Q: What does SevenNet-0+D3(BJ) (machine-learned potential) give for tetragonal HgCl (mercurous chloride) (I4/mmm) (-2% biaxial strain in the (100) plane)?
A: The atomic volume is 27.8 Å³ per atom.
In experiments on unstrained HgCl (I4/mmm), the volume is 27.35 Å³/atom (diffraction).

Q: What does GGA-PBE give for orthorhombic calcium indium oxide (Ca<sub>2</sub>In<sub>2</sub>O<sub>5</sub>) (Ima2)?
A: The atomic volume is 14.7 Å³ per atom.

Task: estimate the GGA-PBE result for orthorhombic W<sub>2</sub>TeO<sub>9</sub> (Cmmm).
Answer: atomic volume 15.2 Å³ per atom

Task: estimate the r²SCAN result for tetragonal silver indium tantalum oxide (Ag<sub>2</sub>InTaO<sub>5</sub>) (P4mm) (at 10 GPa).
Answer: atomic volume 13.3 Å³ per atom

Task: estimate the CHGNet 0.3.0 (machine-learned potential) result for rhombohedral magnesium aluminum tin oxide (MgAl<sub>2</sub>SnO<sub>6</sub>) (R32) (at 4 GPa).
Answer: atomic volume 9.7 Å³ per atom

Q: What does r²SCAN give for cubic antiperovskite Ca<sub>3</sub>NAs?
A: The atomic volume is 21.4 Å³ per atom.
Experimentally, Ca3NAs (Pnma) has a volume of 21.59 Å³/atom (diffraction).

Task: estimate the PBE+D3 result for P-gold(I) bromide (-1.2% biaxial strain in the (001) plane).
Answer: atomic volume 26.1 Å³ per atom
Experiment gives unstrained AuBr (P42/ncm) a volume of 28.02 Å³/atom (diffraction).

Task: estimate the AM05 result for cubic Mo (molybdenum) (Im-3m).
Answer: atomic volume 15.4 Å³ per atom
Measurements on it find a volume of 15.59 Å³/atom (diffraction).